{"formula": "epsilon-TiH2", "sg": "#139", "case": "7.5 GPa", "xc": "r²SCAN", "basal-plane resistivity due to electron-phonon scattering at 300 K [μΩ·cm]": 18.46, "ρ_ph(300 K) along c [μΩ·cm]": 17.01, "λ_ep": 0.217, "300 K electron mean free path [nm]": 9.595, "lab value": "TiH2 (Fm-3m) at ambient pressure: resistivity 71 μΩ cm (polycrystal, 298 K, AC impedance at 10 Hz)"}
{"formula": "InGaNAs", "sg": "#160", "xc": "GGA-PBEsol", "softest optical mode frequency at q = 0 (negative if unstable) [cm^-1]": 47.27}
{"formula": "PtCoO2 delafossite", "case": "under biaxial strain of +1.5% in the (0001) plane", "xc": "GGA-PBEsol", "strain along the (0001) plane normal [%]": -0.767}
{"formula": "Sr2SeO", "sg": "#123", "xc": "GGA-PBEsol", "highest Γ-point phonon frequency of the simulation cell [cm^-1]": 229.7}
{"formula": "cubic GaAs", "xc": "r²SCAN", "computed E_gap [eV]": 0.94, "lab value": "band gap 1.42 eV (296 K, photoluminescence peak)"}
{"formula": "B2 CoAl", "case": "+1.5% [110] uniaxial strain", "xc": "r²SCAN", "remark": "without LO-TO splitting", "maximum zone-center phonon frequency (no LO-TO splitting) [cm^-1]": 354}
{"formula": "InSb-I", "xc": "PET-OMAD-S (machine-learned potential)", "K_0 [GPa]": 49, "lab value": "bulk modulus 46.7 GPa (298 K, from single-crystal elastic constants)"}
{"formula": "γ-MoC", "xc": "rVV10", "mean density of states in a window of roughly ±0.4 eV centred on E_F [states/eV per atom]": 0.220, "direction-averaged Drude plasma frequency [eV]": 4.226, "ω_p (basal plane) [eV]": 4.396, "intraband plasma frequency ω_p (E ∥ c) [eV]": 3.862, "ρ × λ (directional average) [10⁻¹⁶ Ω m²]": 16.46, "ρ_0λ within the basal plane [10⁻¹⁶ Ω m²]": 15.41}